Computed values

- SrMg5P4 (space group I-4m2, No. 119): LAK volume 22.3 Å³/atom
- La2Rh3Ga (space group R-3m, No. 166): r2SCAN volume 19.1 Å³/atom
- VCrH4 (space group R-3m): r2SCAN formation energy -0.17 eV/atom
- KMnO2 (space group P21/m): r2SCAN+U net magnetic moment 0.00 μB/atom
- CsSc(SO4)2 (space group P-3m1): HSE06 calculated band gap 6.24 eV
- GdMg3 (space group Fm-3m, No. 225): r2SCAN+rVV10 density 3.91 g/cm³, energy above competing phases -19 meV/atom, cohesive energy 2.53 eV/atom, states at Fermi level 0.36 per eV per atom
- RhIrIn2 (space group P4/mmm): PBE calculated band gap 0.00 eV
- Si (space group P43212): PBE density 2.54 g/cm³, energy above competing phases 165 meV/atom, cohesive energy 4.39 eV/atom; vs experiment: Si (Fd-3m): cohesive energy 446 kJ/mol (0 K); Si (phase not stated): density 2.33 g/cm³ (77 K)
- KAlSiS4 (space group P4/nbm, No. 125): r2SCAN calculated least direct gap 4.02 eV
- Cs2K2AuBi (space group P-6m2, No. 187): r2SCAN+rVV10 bulk modulus 14 GPa
- Ba3BiMnF5 (space group R-3m, No. 166): r2SCAN formation energy -3.23 eV/atom
- TiFeP (space group P-62m): r2SCAN density 5.97 g/cm³, energy above competing phases -98 meV/atom, cohesive energy 5.25 eV/atom, states at Fermi level 0.42 per eV per atom
- demicheleite-(Cl) (BiSCl) (space group Pnma): vdW-DF3-opt2 formation energy -0.78 eV/atom; vs experiment: formation enthalpy -207.5 kJ/mol (powder, 298 K, decomposition pressure measurements)
- Tl3CrO3 (space group P6_3/m, No. 176): r2SCAN net magnetic moment 0.00 μB/atom
- TlFe(SeO3)2 (space group R3, No. 146): PBE density 4.77 g/cm³, energy above competing phases 10 meV/atom, cohesive energy 3.99 eV/atom
- TcOCl2 (space group Immm): r2SCAN+rVV10 formation energy -1.22 eV/atom